{"formula": "NaYZn2F8", "sg": "I422", "case": "(101) surface", "xc": "DFT (r2SCAN)", "remark": "perhaps lowered by a distortion", "surface energy γ [J/m²]": 0.52}
{"formula": "As4S", "sg": "Pmma", "xc": "DFT (r2SCAN)", "shear modulus μ [GPa]": 12, "Young's modulus of elasticity [GPa]": 29}
{"formula": "Zr4MnCu(110) slab", "sg": "I422", "xc": "DFT (r2SCAN)", "surface energy γ [J/m²]": 1.80}
{"formula": "orthorhombic perovskite sodium uranate(V)", "xc": "DFT (r2SCAN)", "maximum magnetic moment on an individual atom [Bohr magnetons]": 0.91, "net magnetization [T]": 0.00, "magnetic energy difference ΔE = E_other − E_FM (lowest-energy other order) [meV per magnetic atom]": -10, "experiment": "ordered moment = 0.2 μB (for U, low-temperature neutron powder diffraction)"}